First-principles data

[PET-OMat-S (machine-learned potential)] A15 Nb3Al (Pm-3n), +1% uniaxial strain along [110]: volume = 18 Å³/atom
[PBE] rock-salt nickelous oxide (remark: doubtful): volume = 9 Å³/atom [lab value: volume = 9.08 Å³/atom (diffraction)]
[PBE] Zn4VBe8 (I4/mmm): volume = 10 Å³/atom
[r2SCAN] Ru6NbTa5 (C2/m), at 6 GPa: volume = 15 Å³/atom